## tetragonal SrNi2P2 (I4/mmm)
SevenNet-0 (machine-learned potential) results
second-order elastic constant C44: 29.24 GPa
Poisson's ratio (Voigt–Reuss–Hill average): 0.333
longitudinal sound speed in the polycrystalline material: 4.392 km/s
shear sound speed (polycrystalline): 2.196 km/s
Debye temperature from elastic constants: 286.7 K
lab value: SrNi2P2 (Immm): Debye temperature = 348 K (calorimetric, specific heat)

## rhombohedral ordered Hg0.75Zn0.25Se (R3m)
r2SCANh results
computed band gap: 0.19 eV

## tetragonal MoIrZn (P4mm)
HISS+SOC results
computed band gap: 0.00 eV

## monoclinic ZrTaSn2S8 (C2/m)
r2SCAN+D3(BJ)-ATM+SOC results
heat of formation: -1.01 eV/atom

## tetragonal Sr3PbSe4 (P4/mmm)
PBEsol results
heat of formation: -1.69 eV/atom

## monoclinic Hf2PtSe4Te2 (Cm)
r2SCAN+D3(BJ) results
a-axis lattice constant: 19.15 Å
unit-cell parameter b: 3.820 Å
c-axis lattice parameter: 6.338 Å
D_calc: 8.047 g cm⁻³
nearest-neighbor distance averaged over all atoms: 2.624 Å
cell angle beta (conventional cell): 91.30 deg

## tetragonal ordered Ba0.5Sr0.5In0.25Ga0.75Al (I4mm), sheared by +4.5% between the [110] and [001] axes
MS1 results
DOS within ~0.4 eV of EF: 0.300 states/eV per atom

## orthorhombic Ti3Mo3Al2 (Pmm2)
MACE-MPA-0 (machine-learned potential) results
volume: 15.7 Å3/atom

## monoclinic BiSbV2O8 (P2), +1.5% (100) biaxial strain
BEEF-vdW results
volume: 18.3 Å3/atom

## monoclinic Ga2BN2Sb (Cm)
PBEsol results
frequency of the lowest Γ-point optical mode (negative values denote imaginary frequencies): 32.08 cm⁻¹

## hexagonal CaSb (P6_3/mmc)
HSE06 results
computed band gap: 0.00 eV

## Cd3Zn4S6Se (R3m)
DD-RSH-CAM results
computed band gap: 2.77 eV